compound & symmetry & system & functional & remark & result & measured \\
\hline
In$_{3}$GaP$_{3}$As & #25 & under biaxial strain of +1.2% in the (001) plane & PET-OMat-S+D3(BJ) (machine-learned potential) & - & cell volume per atom 25 Å³ per atom & - \\
Ta$_{2}$NbBiO$_{10}$ & #6 & - & DFT (PBE) & - & crystal density 6.570 g/cm^3; average nearest-neighbor distance ⟨d$_{NN}$⟩ 1.929 angstrom; a 3.963 angstrom; unit-cell parameter b 3.911 angstrom; unit-cell edge length c 13.43 angstrom; angle β between the conventional lattice vectors a and c 90.06 deg & - \\
LaLuAl$_{2}$O$_{6}$ & #121 & - & DFT (r2SCAN) & - & hole effective mass m$_{h}$* harmonically averaged over directions 1.136 m_0 & - \\
trigonal tellurium & #154 & under biaxial strain of +1.6% in the (0001) plane & PET-MAD-S 1.6+D3(BJ) (machine-learned potential) & without LO-TO splitting & ω$_{max}$(Γ) 137 cm-1 & unstrained Te (hexagonal (trigonal) tellurium, P3121): highest zone-centre phonon 141.1 cm⁻¹ (Raman) \\
HfZrGe2O8 & Cm & - & MACE-MPA-0 (machine-learned potential) & - & lowest optical-branch frequency at the BZ center (negative for an imaginary mode) 81.25 cm-1 & - \\
Sn2GeSiO8 & Cmmm & +1.5% biaxial strain in the (001) plane & rigid-ion Morse (force field) & - & cell volume per atom 11 Å³ per atom & - \\
W$_{2}$SeTe$_{3}$ & #11 & - & r2SCAN+D3(BJ) & - & cell volume per atom 25 Å³ per atom & - \\
Rh$_{5}$PtB$_{6}$ & #155 & - & DFT (PBE) & doubtful: it includes the strain energy of another functional's geometry & formation energy from the elements -0.3 eV/atom & - \\
Hf$_{2}$ZrSe$_{6}$ & #164 & under biaxial strain of -0.8% in the (0001) plane & SevenNet-0+D3(BJ) (machine-learned potential) & without LO-TO splitting & ω$_{max}$(Γ) 253 cm-1 & - \\
B3 aluminum antimonide & - & -3% strain along [111], no Poisson relaxation & DFT (PBE) & - & lowest optical-branch frequency at the BZ center (negative for an imaginary mode) 313.3 cm-1 & - \\
Ba$_{4}$Zn$_{2}$AsPBi$_{2}$ & #8 & under biaxial strain of +3% in the (001) plane & PBE+D3(BJ) & doubtful: the gap is so narrow that the bands may be inverted & conduction-band effective mass 0.81 m_0 & - \\
RuCo$_{3}$Si$_{4}$ & #146 & under biaxial strain of +3% in the (0001) plane & DFT (PBE) & - & a 6.574 angstrom; unit-cell edge length c 7.689 angstrom; crystal density 6.756 g/cm^3; average nearest-neighbor distance ⟨d$_{NN}$⟩ 2.324 angstrom; shortest Co nearest-neighbour distance 2.299 angstrom; longest Co bond length in the first coordination shell 2.847 angstrom & - \\
BaSrMg$_{4}$Bi$_{4}$ & #164 & -1.2% [1$\bar{1}$00] uniaxial strain & MACE-MPA-0+D3(BJ) (machine-learned potential) & - & strain-induced change in total energy 0.753 meV/atom; axial stress under uniaxial loading (tensile positive) -0.620 GPa & - \\
ReW2TaS8 & P-6m2 & - & PBE+D3(BJ) & - & formation energy from the elements -0.9 eV/atom & - \\
scandium fluoride & #62 & - & DFT (PBE) & - & crystal density 3.711 g/cm^3; average nearest-neighbor distance ⟨d$_{NN}$⟩ 2.054 angstrom; a 5.492 angstrom; unit-cell parameter b 6.916 angstrom; unit-cell edge length c 4.804 angstrom; average nearest-neighbor distance at the 8-coordinate Sc site 2.190 angstrom & density 4 g/cm³ (ScF3(II), orthorhombic, X-ray density, metastable phase made at 100 kbar) \\
Pt$_{2}$SiGe & #26 & - & DFT (PBE) & - & a 3.690 angstrom; unit-cell parameter b 6.102 angstrom; unit-cell edge length c 5.741 angstrom; crystal density 12.61 g/cm^3; average nearest-neighbor distance ⟨d$_{NN}$⟩ 2.449 angstrom; shortest Pt nearest-neighbour distance 2.404 angstrom & - \\
HZO & - & two-dimensional crystal, uniaxial ΔL/L$_{0}$ = +1% along the in-plane direction orthogonal to a shortest lattice vector & DFT (PBEsol) & - & lowest optical-branch frequency at the BZ center (negative for an imaginary mode) 70.79 cm-1 & - \\
Sr$_{2}$TaPbO$_{6}$ & #123 & pressurized to 5 GPa & DFT (PBEsol) & - & cell volume per atom 14 Å³ per atom & - \\
scandium aluminate & #8 & -3.6% [001] uniaxial strain & DFT (PBEsol) & - & conduction-band effective mass 0.70 m_0 & - \\
laffittite (AgHgAsS$_{3}$) & - & under biaxial strain of +0.5% in the (001) plane & mBJ & - & conduction-band effective mass 0.56 m_0 & - \\
Hf3ZrO8 & C2/m & -2% biaxial strain in the (001) plane & DFT (PBE) & - & cell volume per atom 12 Å³ per atom & - \\
magnesium telluride & #194 & - & GW (G0W0 from PBE) & - & theoretical smallest direct gap 1.619 eV & MgTe (F-43m): band gap 3.5 eV (quoted in the Experimental column of Table 1) \\
strontium hafnate & #160 & - & SevenNet-l3i5 (machine-learned potential) & - & cell volume per atom 14 Å³ per atom & - \\
alpha-gallium nitride & - & under biaxial strain of +0.8% in the (10$\bar{1}$0) plane & GFN1-xTB (tight binding) & - & strain-induced change in total energy 1.020 meV/atom; avg. in-plane stress (+ = tension) 1.562 GPa & - \\
HoNiSb & F-43m & - & DFT (PBEsol) & - & a 6.265 angstrom; crystal density 9.327 g/cm^3; average nearest-neighbor distance ⟨d$_{NN}$⟩ 2.713 angstrom & a = 6.262 Å (powder) \\
Hf2SiC3 & Cm & - & PET-OMat-S (machine-learned potential) & - & formation energy from the elements 0.2 eV/atom & - \\
KLaZr$_{2}$O$_{6}$ & #38 & - & SevenNet-0+D3(BJ) (machine-learned potential) & - & cell volume per atom 14 Å³ per atom & - \\
La$_{2}$YLuO$_{6}$ & #156 & - & SevenNet-l3i5 (machine-learned potential) & without LO-TO splitting & ω$_{max}$(Γ) 547 cm-1 & - \\
ZrSi$_{3}$O$_{8}$ & #160 & - & revPBE & - & cell volume per atom 21 Å³ per atom & - \\
TaRu$_{2}$Ag & #225 & - & SCAN & - & average DOS within approximately ±0.2 eV of the Fermi level 1.340 states/eV per atom; mean Fermi velocity ⟨v$_{F}$⟩ 2.810 10⁵ m/s & - \\
CdMnZnS$_{3}$ & #44 & - & PET-OMat-S (machine-learned potential) & not the ground state & bulk modulus B 60 GPa & - \\
Al3As2Sb & I-4m2 & +2% biaxial strain in the (001) plane, other dimensions held & DFT (PBEsol) & doubtful & ε$_{∞}$ (isotropic average) 11.48; directionally averaged long-wavelength refractive index 3.388 & - \\